Within MACE-MPA-0 (machine-learned potential), Hf4CO (Cmmm) is found to have a volume of 15.8 Å³ per atom.
rhombohedral GaZnPd₂Y₄ (R3̄m) was studied in PBEsol, where its volume equals 21.4 Å³ per atom.
Measurements on WO3 (P21/c) find a smallest direct gap of 3.5 eV (direct optical gap, photoelectrochemical). Within M06-SX, tetragonal WO₃ (P4̄2₁m) is found to have a calculated smallest direct gap of 2.964 eV.
Experimentally, TiBaO3 (tetragonal, P4mm) has a smallest direct gap of 3.13 eV (single crystal, 298 K, from k^2 extrapolation, optical absorption edge). Within HSE06, monoclinic TiBaO₃ (P2₁/m) is found to have a calculated smallest direct gap of 5.450 eV.
hexagonal CuRbSe (P6₃/mmc) was studied in r2SCAN, where its onset of strong absorption (10 per μm) equals 2.738 eV, its reflectance at 589 nm equals 18.45 %, its refractive index at 589 nm equals 2.459, its extinction coefficient at 589 nm equals 0.311, its refractive index at 193 nm equals 2.142 and its extinction coefficient at 193 nm equals 1.223.
Within PBEsol, FeNiAl2 (P4/mmm) (remark: without LO-TO splitting) is found to have a highest zone-center phonon frequency of 393 cm⁻¹.
rhombohedral PdRhO₂ (R3̄m) (uniaxial strain ∥ [0001]: -2.4%) was studied in PBEsol, where its density of states within about 0.2 eV of the Fermi level equals 0.163 states/eV per atom, its mean Fermi velocity equals 5.409 10⁵ m/s, its energy relative to the unstrained cell equals 6.244 meV/atom and its uniaxial stress, positive in tension equals -6.940 GPa.
Within DD-r²SCANH, monoclinic CHN₅O₃ (Cc) (uniaxial strain ∥ [001]: -2.4%) is found to have a calculated smallest direct gap of 7.081 eV.
Within vdW-DF-C09, SbGaSeTe2 (R3m) (at 4 GPa) is found to have a volume of 25.7 Å³ per atom.
Within PBEsol, cubic Zr₃As₄ (I4̄3d) (uniaxial strain ∥ [001]: -0.8%) is found to have a density of states within about 0.4 eV of the Fermi level of 0.268 states/eV per atom, an energy relative to the unstrained cell of 0.751 meV/atom and a uniaxial stress, positive in tension of -1.565 GPa.
tetragonal Zn₂AuYGe (I4mm) was studied in r2SCAN, where its lowest optical phonon at the zone centre (negative if imaginary) equals 68.84 cm⁻¹.
Within PBEsol, Y2CrTeO8 (Cmmm) is found to have a net magnetic moment of 0.17 μB per atom.
Within rev-vdW-DF2, trigonal WReSe₄ (P3̄m1) (pressurized to 6 GPa) is found to have a lattice constant a of 3.221 Å, a lattice constant c of 24.72 Å, a density of 10.25 g/cm³, a mean distance to the nearest neighbour of 2.521 Å, a shortest distance from Se to its first shell of neighbours of 2.510 Å and a longest distance from Se to its first shell of neighbours of 2.536 Å.
Within HSE06, monoclinic Pb₅S₂Se₂Te (C2/m) (uniaxial strain ∥ [010]: -2.25%) is found to have a volume of 28.8 Å³ per atom.
hexagonal ordered Ta₀.₅Nb₀.₅Ir₃ (P6̄m2) was studied in SevenNet-0 (machine-learned potential), where its volume equals 15.2 Å³ per atom.
Within optB88-vdW, cubic Pt₁₂Cr₃Mn (Im3̄m) is found to have a density of states within about 0.4 eV of the Fermi level of 1.100 states/eV per atom, a spin polarisation near the Fermi level of 54.32 % and a largest spin moment on one atom of 3.714 μB.
YCoIn5 (P4/mmm) was studied in r2SCAN, where its calculated band gap equals 0.00 eV.
Within LDA+U, rhombohedral NiCrF₆ (R3̄) (-3% biaxial strain in (0001), no Poisson relaxation) is found to have a largest spin moment on one atom of 1.921 μB.
Within HSEsol, rhombohedral LiF₂H (R3̄m) (+4.5% biaxial strain in (112̄0), no Poisson relaxation) is found to have a calculated smallest direct gap of 10.09 eV.
orthorhombic Ba₃Si₄ (Immm) was studied in PBEsol, where its density of states within about 0.2 eV of the Fermi level equals 0.571 states/eV per atom.
In the lab, Zr (Im-3m) shows a volume of 23.72 Å³/atom (diffraction). β-Zr was studied in PET-OMat-S (machine-learned potential), where its volume equals 22.8 Å³ per atom.
Within HSE06, rhombohedral Sc₄Ca₃O₉ (R3) is found to have a calculated band gap of 5.78 eV.
trigonal RhMgF₆ (P3) was studied in PBEsol, where its density of states within about 0.4 eV of the Fermi level equals 0.625 states/eV per atom, its spin polarisation near the Fermi level equals -46.96 %, its largest spin moment on one atom equals 0.680 μB and its energy relative to the R-3 order equals 58.74 meV/atom.
orthorhombic Mo₆Ni₅Nb (Immm) was studied in PBEsol, where its calculated band gap equals 0.00 eV.
Within HSE06, orthorhombic Cu₂SrO₃ (Cmmm) (under +3.6% shear between [001] and [010]) is found to have a density of states within about 0.2 eV of the Fermi level of 0.192 states/eV per atom.
Within PBEsol, tetragonal Ni₂PtCoFe₂ (P4mm) is found to have a lattice constant a of 2.569 Å, a lattice constant c of 10.56 Å, a density of 11.51 g/cm³ and a mean distance to the nearest neighbour of 2.496 Å.
Within r2SCAN, chalcopyrite ZnSiP₂ (I4̄2d) is found to have a volume of 18.9 Å³ per atom.
monoclinic Mg₂Sr₃Sb₄ (C2/m) was studied in MACE-MPA-0 (machine-learned potential), where its shear modulus (Hill average) equals 18.99 GPa, its Young's modulus (Hill average) equals 47.33 GPa, its Poisson's ratio (Hill average) equals 0.246, its longitudinal speed of sound in a polycrystal equals 3.525 km/s, its transverse speed of sound in a polycrystal equals 2.045 km/s and its elastic Debye temperature equals 211.8 K.
Within SCAN, monoclinic Sn₂SeSO₁₀ (C2) (pressurized to 6 GPa) is found to have a calculated band gap of 3.22 eV.
Within r2SCAN, monoclinic Al₃AgNi (Cm) is found to have a formation energy of -0.20 eV per atom.
rhombohedral W₂NiLa₂Sr₂O₁₂ (R3̄m) (pressurized to 20 GPa) was studied in r2SCAN, where its change in volume equals -10.69 %.
Within vdW-DF3-opt1, PbWS2Se2 (P-3m1) is found to have a volume of 21.9 Å³ per atom.